First-principles data

| crystal | space group | system | theory | remark | result | lab value |
|---|---|---|---|---|---|---|
| SrCa4O5 | C2/m, monoclinic | - | DFT (PBEsol) | - | lattice constant a 11.38 Å; lattice constant b 3.427 Å; lattice constant c 8.416 Å; density 3.812 g/cm³; mean distance to the nearest neighbour 2.369 Å; β of the conventional cell 119.5 ° | - |
| MgGeAs2 | I-42d | at 0.5 GPa | vdW-DF2 | - | shear modulus (Hill average) 24.51 GPa; Young's modulus (Hill average) 62.20 GPa; elastic constant C11 69.28 GPa; elastic constant C12 33.35 GPa; elastic constant C13 34.45 GPa; elastic constant C33 61.41 GPa | - |
| C6H22Br4N2Sn | P-1, triclinic | at 3 GPa | HSE06+D3(BJ) | - | calculated band gap 5.34 eV | - |
| Cd4SSeTe2 | P-4m2, tetragonal | - | WC | - | hole mass (harmonic mean over directions) 0.126 m_e | - |
| L21 NbCo2Al | - | - | GAM | - | volume 13.2 Å³ per atom | - |
| krypton | Fm-3m, cubic | at 2 GPa | BEEF-vdW | - | volume 40.6 Å³ per atom | - |
| ZrP2O6H2 | P-3m1, trigonal | - | rev-vdW-DF2 | - | electron effective mass 1.00 electron masses | - |
| wolframite-type MnMoO4 | P2/c | -0.75% biaxial strain in the (001) plane | DFT (r2SCAN) | - | lattice constant a 4.721 Å; lattice constant b 5.688 Å; lattice constant c 4.983 Å; density 5.333 g/cm³; mean distance to the nearest neighbour 1.873 Å; shortest distance from Mo to its first shell of neighbours 1.793 Å | unstrained MnMoO4 (monoclinic, C2/m): density = 4.05 g/cm³ (298 K) |
| HfRuFeGe | F-43m | on the lattice of TiRuFeGe | DFT (r2SCAN) | - | onset of strong absorption (10 per μm) 1.216 eV; reflectance at 589 nm 51.07 %; refractive index at 589 nm 5.242; extinction coefficient at 589 nm 1.972; refractive index at 193 nm 2.099; extinction coefficient at 193 nm 2.916 | - |
| NiSb4Te7 | P-3m1, trigonal | - | DFT-LDA | doubtful: the average over energy may be far from the value at the Fermi level itself, and can even change the other way | density of states within about 0.4 eV of the Fermi level 0.459 states/eV per atom | - |
| Cd3Be2STe4 | Cm, monoclinic | - | hybrid DFT (HSE06) | - | formation energy -0.57 eV per atom | - |
| TiMnCo6 | P4/mmm | +1.5% biaxial strain in the (001) plane, other dimensions held | DFT (PBEsol) | doubtful | mean distance to the nearest neighbour 2.437 Å; shortest distance from Co to its first shell of neighbours 2.420 Å; longest distance from Co to its first shell of neighbours 2.539 Å | - |
| PdSn6 | P4/mmm, tetragonal | - | DFT (r2SCAN) | doubtful | density of states within about 0.2 eV of the Fermi level 0.397 states/eV per atom | - |
| In2AlGaSe4 | P1, triclinic | +0.8% biaxial strain in the (010) plane | PET-OMAD-S (machine-learned potential) | - | volume 26.0 Å³ per atom | - |
| elemental tantalum | R-3m, rhombohedral | - | DFT (r2SCAN) | - | density 16.17 g/cm³; mean distance to the nearest neighbour 2.906 Å; lattice constant a 2.906 Å; lattice constant c 22.87 Å; mean distance from the Ta site to its 12 nearest neighbours 2.975 Å | Ta (bcc, Im-3m): density = 16.65 g/cm³ |
| Cd5MgSTe5 | Pmm2, orthorhombic | - | GW (G0W0@HSE06) | - | onset of strong absorption (10 per μm) 3.222 eV; reflectance at 589 nm 21.66 %; refractive index at 589 nm 2.741; extinction coefficient at 589 nm 0.021; refractive index at 193 nm 1.911; extinction coefficient at 193 nm 2.029 | - |
| BaCuCrAs2 | I-4m2, tetragonal | spins parallel | hybrid DFT (HSE06) | - | magnetic moment 0.60 μB per atom | - |
| NpNi2Si2 | I4/mmm | - | rMS-RPBEl | doubtful: the average over energy may be far from the value at the Fermi level itself, and can even change the other way | density of states within about 0.4 eV of the Fermi level 1.607 states/eV per atom | - |
| SrAg4Sn | F-43m | - | hybrid DFT (HSE06) | doubtful: it includes the strain energy of another functional's geometry | formation energy -0.23 eV per atom | - |
| Hf2Ni3CuAl2 | P3m1 | at 3 GPa | SevenNet-0 (machine-learned potential) | - | volume 14.4 Å³ per atom | - |
| tin(IV) oxide | I-42d, tetragonal | - | DFT (PBEsol) | - | volume 22.0 Å³ per atom | SnO2 (P42/mnm): volume = 11.92 Å³/atom (diffraction) |
| RbKSc2Sb2O | I4mm | - | DFT (PBEsol) | - | formation energy -1.39 eV per atom | - |
| SrPb2Te3 | P-3m1, trigonal | - | DFT (PBEsol) | - | transverse speed of sound in a polycrystal 1.818 km/s; elastic Debye temperature 184.8 K | - |
| Zn2SbTi3O8 | R-3m, rhombohedral | - | optPBE-vdW | - | density of states within about 0.4 eV of the Fermi level 0.396 states/eV per atom | - |